Simulation summary

| formula | symmetry | system | theory | remark | result | measured |
|---|---|---|---|---|---|---|
| HfSn₄S₁₀ | C2/m, #12 | two-dimensional crystal, 2 layers thick | PBE+D3(BJ) | doubtful: the k-mesh, or the interpolation on it, may be too coarse | computed smallest direct gap 1.401 eV | - |
| half-Heusler HfNiSi | - | (1 1 0) surface, film thickness 4.0 Å | DFT-PBE | - | electron affinity χ 3.7 eV | - |
| AuCuSb | Pmm2 | (010) surface, 10.5 Å film | WC | - | DOS within ~0.2 eV of E_F 0.361 states/eV per atom | - |
| cadmium titanate | Imma, #74 | V_{Ti}×, supercell of 40 atoms | DFT-PBEsol | doubtful: the moment doesn't fit the electron count, so bands are partly filled on this k-mesh | total magnetization of the cell 3.837 μB; maximum local spin moment 0.359 μB | - |
| WMoS4 | P-6m2 | Nb substituting for W, 1 in 4 | PET-OMAD-S+D3(BJ) (machine-learned potential) | - | substitution energy E_sub -0.9 eV | - |
| C14 ZrMn2 | P63/mmc | - | AM05 | - | computed band gap 0.0 eV | - |
| laurionite-type HPbOBr | - | Pb_{Br}×, 32-atom cell, μ_i = μ_i(pure element) | PET-OMat-S (machine-learned potential) | - | ΔE_f 4.1 eV | - |
| WMoSe₂S₂ | P3m1, #156 | Br_{S} (site 2 of 4), substituted fraction x = 1/12 | optB86b-vdW | doubtful | total magnetization of the cell 0.094 μB; maximum local spin moment 0.020 μB | - |
| PdNiGeSi | Pmn2₁, #31 | (1 0 0) surface, film thickness 7.0 Å | RPBE | - | vacuum work function 4.4 eV | - |
| chalcopyrite magnesium silicon nitride | - | Nᵢ×, 32-atom cell, μ_i = μ_i(pure element) | DFT (LDA) | doubtful: it includes the strain energy of another functional's geometry | ΔE_f 3.8 eV | - |
| GeSe2 | - | sheet | DFT-PBEsol | - | vacuum work function 5.7 eV | - |
| TiZr2NbO8 | Pmmm | - | MACE-MPA-0 (machine-learned potential) | - | Θ_D (elastic) 587.7 K | - |
| WMoSi₄ | - | (100) surface slab, t_film ≈ 9 Å, surface ∥ parent {110}_tet, Ta replacing the outermost Mo | DFT-PBE | - | ⟨d_NN⟩ 2.561 Å; thickness d from the bottommost to the topmost atom 6.965 Å; distance from a substituted site to the nearest host atom in the film 2.640 Å | - |
| Heusler Co₂MnGa | Fm3̄m, #225 | Ga_{Co}×, supercell of 32 atoms | DFT-PBEsol | - | mean radial shift ⟨Δr⟩ of the defect's first neighbours (negative if inward) 0.059 Å; maximum atomic displacement in the host lattice 0.082 Å | - |
| LaCe₂Ir₉ | R3m, #160 | - | PET-OMat-S (machine-learned potential) | - | enthalpy of formation -0.6 eV/atom | - |
| LaTiSi2 | Pmn21 | (110) surface, 10.1 Å film | DFT-PBEsol | - | ⟨d_NN⟩ 2.574 Å; z_max − z_min of the slab's atomic positions 9.194 Å; shortest nearest-neighbor distance 2.383 Å | - |
| AgBiCl4 | - | sheet | DFT-PBEsol | - | ionisation energy 6.2 eV | - |
| LiNbO3 | - | (0001) film, about 9 Å thick, with K for the outermost Li | HSE06@PBE | - | computed smallest direct gap 4.220 eV | - |
| GaVC₂ | P6₃mc, #186 | (112̄0) surface, film thickness 6.6 Å | DFT-PBEsol | - | ionisation energy 4.6 eV | - |
| rock-salt PbSe | Fm-3m | (001) surface, 15.3 Å film | DFT-PBEsol | - | electron affinity χ 3.9 eV | PbSe (Fm-3m): electron affinity 4.2 eV |
| alpha-silicon nitride | P31c, #159 | Ga_{Si} (site 1 of 2), substituted fraction x = 1/12 | DFT (LDA) | - | computed largest energy gap near the Fermi level 4.646 eV; computed ε(lowest unoccupied) − ε(highest occupied) 0.000 eV | undoped Si3N4 (P31c): optical gap 5.6 eV (powder, diffuse reflectance edge) |
| In2AlPAs2 | P3m1 | Pb substituting for In (next to 1 As and 3 P), 1 in 8 | PET-OMat-S (machine-learned potential) | - | substitution energy E_sub 1.2 eV | - |
| titanium | Fm3̄m, #225 | (1 1 0) surface, film thickness 5.7 Å | WC | - | E_surf 2.3 J m⁻² | Ti (phase not stated): mean surface energy 1.7 J/m² (high temperature, printed temperature unit doubtful) |
| WGeSi | Cmcm, #63 | (0 1 0) surface, film thickness 16.1 Å | DFT-PBE | - | vacuum work function 4.3 eV | - |